When NbSe2 (niobium(IV) selenide) (I41/amd) is calculated with PBE, the volume is 22.6 Å³/atom. When NbSe2 (P-6m2) is measured, the volume is 21.56 Å³/atom (diffraction).
We ran MACE-MPA-0 (machine-learned potential) on Rh2AuAg (P2/m) and found that its volume is 15.9 Å³/atom.
We ran GFN1-xTB (tight binding) on W3MoS4Se4 (Pmm2) (-1% biaxial strain in the (010) plane) and found that its volume is 17.7 Å³/atom.
We ran PBEsol on ordered Ta0.75Nb0.25Ir2 (P3m1) and found that its volume is 15.7 Å³/atom.
We ran PBEsol on Ag3Cu3Sn2 (Pmm2) (-3% biaxial strain in the (001) plane) and found that its volume is 15.9 Å³/atom.
When 1T-tin(IV) selenide (P-3m1) (-1% biaxial strain in the (0001) plane) is calculated with r2SCAN+rVV10, the volume is 26.1 Å³/atom. Experimentally, unstrained SnSe2 (P-3m1) has a volume of 25.73 Å³/atom (diffraction).
We ran PET-OMAD-S (machine-learned potential) on Hg6TeS2Se3 (C2) and found that its volume is 28.5 Å³/atom.
When Ba2PCl (R-3m) (+3% biaxial strain in the (10-10) plane) is calculated with AM05, the volume is 36.6 Å³/atom. Measurements on unstrained Ba2PCl (R-3m) find a volume of 35.15 Å³/atom (diffraction).